First-principles data

With DFT-r2SCAN, we obtain for tetragonal CuAlSiTe$_4$ (space group #82) (-3% isotropic strain within the (001) plane) a strain-induced change in total energy of 7.536 meV/atom and a ⟨σ$_∥$⟩ (tension positive) of -1.391 GPa.
With DFT-HSE06, we obtain for rhombohedral MgHg$_2$ZnTe$_4$ (magnesium mercury zinc telluride) (space group #160) (R3m ordering, 20% unlike pairs) a total energy with respect to the R3m configuration with 40% unlike-atom pairs of 0.623 meV/atom.
With DFT-PBEsol, we obtain for monoclinic Sr$_2$AlNbO$_6$ (strontium aluminum niobium oxide) (space group #12) (same cell size and shape as Sr$_2$TiNbO$_6$) an average nearest-neighbour interatomic distance of 2.113 Å and a mean Al-site bond distance (CN = 6) of 1.951 Å.
With r2SCAN+D3(BJ), we obtain for monoclinic Pd$_4$Te$_3$SeCl$_8$ (space group #8) a volume of 23 A^3/atom.
With vdW-DF2, we obtain for rhombohedral Pb$_3$SnMgTe$_5$ (lead tin magnesium telluride) (space group #160) (ε = -3% along [11$\bar{2}$0], all other strain components zero) a calculated lowest direct band-gap energy E$_{dir}$ of 0.662 eV.
Calculations on LaMoN3 (space group Ama2) (on the lattice of YMoN3) with DFT-HSE06 yield a calculated band gap of 2.1 eV.
Calculations on monoclinic Hf$_2$Zr$_2$Se$_7$Te (space group #6) (uniaxial strain ∥ [100]: -1.5%) with r2SCAN+D3(BJ) (remark: doubtful: the gap is so narrow that the bands may be crossed or inverted) yield a calculated band gap of 0.1 eV.
With DFT-HSE06, we obtain for orthorhombic Nb-Ru-Ni compound Nb$_3$Ru$_5$Ni$_4$ (space group #47) (-1% isotropic strain within the (100) plane) a volume of 13 A^3/atom.
Calculations on Sc2Bi2Sb2Te9 (space group Cm) (at 1 GPa) with rev-vdW-DF2 yield a volume of 32 A^3/atom.
Calculations on rhombohedral Nb-W-Co-Cu compound NbWCo$_9$Cu (space group #160) with DFT-PBEsol yield a compression modulus of 251 GPa.
With rev-vdW-DF2, we obtain for cubic ZrTe$_2$ (zirconium telluride) (space group #205) a formation energy of -0.6 eV atom⁻¹. In experiments on ZrTe2 (P-3m1), the formation enthalpy is -294.1 kJ/mol (powder, 298.15 K, fluorine combustion calorimetry).
With DFT-r2SCAN, we obtain for orthorhombic Sc$_2$O$_3$ (scandium oxide) (space group #60) a volume of 11 A^3/atom. As measured, Sc2O3 (Ia-3) has a volume of 11.96 Å³/atom (diffraction).
With DFT (LDA), we obtain for B19 TiAu (space group Pmma) a calculated band gap of 0.0 eV.
Calculations on rhombohedral As$_2$S$_2$Se (space group #160) with HSE06+D3 yield a calculated lowest direct band-gap energy E$_{dir}$ of 1.244 eV.
Calculations on orthorhombic BaGa$_4$O$_7$ (barium gallium oxide) (space group #31) (-0.5% isotropic strain within the (001) plane) with DFT-r2SCAN yield a conduction-band effective mass of 0.35 m_e.
With TM, we obtain for PbCdSe2 (space group P3m1) (at 4 GPa) a directionally averaged hole effective mass (harmonic mean) of 0.833 m_e.